Simulation summary

Within r2SCAN, Gd₇O₁₂ (R3̄) is found to have a dNN(Gd–O) of 2.24 Å.
F_Se in Ag₂BeGeSe₄ (I4̄) (in the growth that favours it most) was studied in r²SCAN with HSE06 band edges, where its formation energy (charge +1, Fermi level at VBM) equals 1.46 eV, its formation energy (charge 0, Fermi level at VBM) equals 1.99 eV and its formation energy (charge -1, Fermi level at VBM) equals 2.82 eV.
Within r²SCAN+rVV10, the (01-15) surface of Ge2Se3 (R-3m) (ending in half a plane of Ge2Se over Se) is found to have a vacuum work function of 5.08 eV.
The (001) surface of alpha-trizinc bis(orthophosphate) (top layer ZnO, then O, from the bulk band edges) was studied in r2SCAN, where its valence band maximum below the vacuum level equals 8.43 eV.
In on Cd's site in Cd2TeSe (I-42d) (in the growth that favours it most) was studied in r²SCAN+rVV10 with HSE06 band edges, where its formation energy (charge +1, Fermi level at VBM) equals -0.95 eV, its formation energy (charge 0, Fermi level at VBM) equals 0.51 eV and its formation energy (charge -1, Fermi level at VBM) equals 2.75 eV.
Zr_La in Sr₂LaGaO₅ (Fmmm) (in the growth that favours it most) was studied in r²SCAN with HSE06 band edges, where its E_form (EF at midgap) equals 0.94 eV.
Vac_Ga in Y₃Ga₅O₁₂ garnet (site 24d at 0.38 0 0.25) was studied in r²SCAN with HSE06 band edges, where its PL FWHM (300 K, electron capture, initial charge -2) equals 0.67 eV.
Within r²SCAN with HSE06 band edges, F_S in germanium(IV) sulfide (GeS₂) (I4̄2d) (in the growth that favours it most) is found to have a formation energy (charge +1, Fermi level at VBM) of -0.60 eV, a formation energy (charge 0, Fermi level at VBM) of 1.21 eV and a formation energy (charge -1, Fermi level at VBM) of 3.19 eV.
Within r²SCAN with HSE06 band edges, Vac_Pb in PbTi₂O₆ (C2/m) (remark: further charges may be stable) is found to have an ε(3+/4+) − Ev of 1.08 eV, an Ec − ε(3+/4+) of 1.14 eV, an ε(0/3+) − Ev of 1.27 eV, an Ec − ε(0/3+) of 0.95 eV, an ε(4-/0) − Ev of 1.77 eV and an Ec − ε(4-/0) of 0.45 eV.
The carbon–nitrogen anti-site defect pair in cadmium cyanamide (CdCN₂) (R3̄m) (charge: 0) was studied in r2SCAN, where its energy cost of swapping two nearby atoms equals 2.58 eV.
Within r²SCAN+U, a FeSbO₂F₂(111̄) slab (C2/c) (top layer F, then Sb) is found to have a γ_surf of 0.50 J/m².
Vac_Zn (q = 0) in Hg₂ZnSe₃ (Cc) (Zn-rich) was studied in r²SCAN+rVV10, where its formation energy equals 3.02 eV.
Within r²SCAN+rVV10 with HSE06 band edges, Ge_Mg in Cu₂MgGeTe₄ (I4̄2m) (remark: further charges may be stable) is found to have an ε(1+/2+) − Ev of 0.12 eV, an Ec − ε(1+/2+) of 0.76 eV, an ε(0/1+) − Ev of 0.38 eV and an Ec − ε(0/1+) of 0.50 eV.
Within r2SCAN, the (100) surface of Sr2PdCuGa4 (Amm2) (ending in Ga over SrPd) is found to have a vacuum work function of 3.76 eV.
Within r2SCAN, a EuIrSi₃(001) slab (I4mm) (top layer half a layer of Eu, then Ir) is found to have a vacuum work function of 2.55 eV.
The (10-10) surface of LiYCu2P2 (P-3m1) (ending in half a plane of LiY over CuP) was studied in r2SCAN, where its direction-averaged surface stress (tensile positive) equals 0.0 N/m.
S_P in In₃AsP₂ (Cc) (site 4a at 0.38 0.42 0.13, in the growth that favours it most) was studied in r²SCAN+rVV10 with HSE06 band edges, where its formation energy (charge +1, Fermi level at VBM) equals -0.66 eV and its formation energy (charge 0, Fermi level at VBM) equals 0.40 eV.
Within r2SCAN, the (111) surface of strontium thiocyanate (Sr(SCN)₂) (C2/c) (top layer S, then C, from the bulk band edges) is found to have an EA of 2.46 eV.
Within r²SCAN+rVV10 with HSE06 band edges, Ga on Ge's site in GeSe2 (Fdd2) (site 8a at 0 0 0, in the growth that favours it most) (remark: further charges may be stable) is found to have an E_form (EF at midgap) of 0.35 eV.
tetragonal Sr₂ZnMoO₆ was studied in r2SCAN, where its average volume per atom equals 12.4 A^3/atom. Measurements on Sr2ZnMoO6 (I4/m) find a volume of 12.46 Å³/atom (diffraction).
Interstitial H in Sr3WO6 (R-3) was studied in r²SCAN with HSE06 band edges, where its emission linewidth at 300 K for hole capture by the 0 charge state equals 0.68 eV.
A nearest-neighbor Mg_Si–C_O pair in α-quartz silicon dioxide (P3₂21) was studied in r2SCAN, where its Eb ((C_O-Mg_Si) (q = -1) formed from C_O (q = 0) + Mg_Si (q = -1), isolated defects minus complex) equals 1.47 eV and its Eb ((C_O-Mg_Si) (q = -2) formed from C_O (q = 0) + Mg_Si (q = -2), isolated defects minus complex) equals -0.61 eV.
Within HSE06, the (201) surface of Zr2O(PO4)2 (Cmce) (ending in O (out of ZrO) over 2 O, OP, Zr (out of ZrO) and O, from the bulk band edges) is found to have an EA of 3.39 eV.
N vacancy in C11H16Cl3N5Pd (P-1) (site 2i at 0.1 0.8 0.45) was studied in r²SCAN+rVV10 with HSE06 band edges, where its no. of unpaired electrons for defect charge +1 equals 0.00, its no. of unpaired electrons for defect charge 0 equals 1 and its no. of unpaired electrons for defect charge -1 equals 0.00.
Within r²SCAN with HSE06 band edges, F_O in majindeite (Mg₂Mo₃O₈) (site 2a at 0 0 0.08, in the growth that favours it most) (remark: further charges may be stable) is found to have an E_form (EF at midgap) of 0.49 eV.
a Cu₂HfIn(100) slab (Fm3̄m) (top layer 2 Cu, then HfIn and, on the other side, top layer HfIn, then 2 Cu) was studied in r2SCAN, where its averaged surface energy E_surf equals 1.79 J/m² and its mean direction-averaged surface stress (tensile positive) equals 2.8 N/m.
Within r2SCAN, the (001) surface of Sr2GdRuO6 (P21/c) (ending in O over 2 Sr, from the bulk band edges) is found to have an EA of 2.54 eV.
a Sc₂VIr₅B₂(110) slab (P4/mbm) (top layer 2 V, then ScIr₂ and, on the other side, top layer ScIr₂, then B) was studied in r2SCAN, where its averaged surface energy E_surf equals 2.64 J/m² and its mean direction-averaged surface stress (tensile positive) equals 4.8 N/m.
F on Te's site in Cd3ZnTe4 (I-42m) (in the growth that favours it most) was studied in r²SCAN+rVV10 with HSE06 band edges, where its formation energy (charge +1, Fermi level at VBM) equals 0.70 eV, its formation energy (charge 0, Fermi level at VBM) equals 2.12 eV, its formation energy (charge -1, Fermi level at VBM) equals 2.77 eV and its formation energy (charge -2, Fermi level at VBM) equals 5.10 eV.
Within r²SCAN with HSE06 band edges, Vac_Co in BiCoSe (P2₁3) (in the growth that favours it most) (remark: further charges may be stable) is found to have an E_form (EF at midgap) of 1.05 eV.
Se_P in HgP₂ (P4₃2₁2) (site 8b at 0.02 0.02 0.63) was studied in r²SCAN with HSE06 band edges, where its no-phonon line energy for hole trapping by the defect in charge state -1 equals 1.20 eV, its E_rel (h⁺ capture at q = -1) equals 0.45 eV, its average phonon energy for hole capture in charge state -1 equals 13 meV, its HR factor S, lower limit (h⁺ capture, charge state -1) equals 33.8, its ΔEb (classical, nonradiative hole capture, q = -1) equals 0.31 eV and its PL peak position for radiative hole capture by the -1 charge state equals 0.75 eV.
Si_Al in Ag₂Al₂TeSe₃ (C2) (in the growth that favours it most) was studied in r²SCAN+rVV10 with HSE06 band edges (remark: further charges may be stable), where its formation energy (charge +1, Fermi level at VBM) equals -0.48 eV, its formation energy (charge 0, Fermi level at VBM) equals 1.46 eV and its formation energy (charge -1, Fermi level at VBM) equals 3.20 eV.